Q: What does GGA-PBE give for MoO3 (space group P6/mmm)?
A: The formation enthalpy is -1.85 eV/atom.
As measured, MoO3 (molybdite, Pnma) has a formation enthalpy of -745.2 kJ/mol (298 K).

Task: estimate the WC result for the (110) surface of cubic molybdenum (Mo) (space group Im-3m) (6.6 Å thin film).
Answer: workfunction 4.78 eV
Experiment gives it a work function of 4.95 eV ((110) face).

Q: What does r2SCAN+D3(BJ) give for a sheet of HfSSe (space group Cm) (2 layers) (remark: doubtful)?
A: The conduction band minimum below the vacuum level is 5.02 eV.

Task: estimate the r²SCAN result for monoclinic AgAl5(100) surface (space group C2/m) (14.0 Å thin film).
Answer: DOS within ~0.2 eV of EF 0.369 states/eV per atom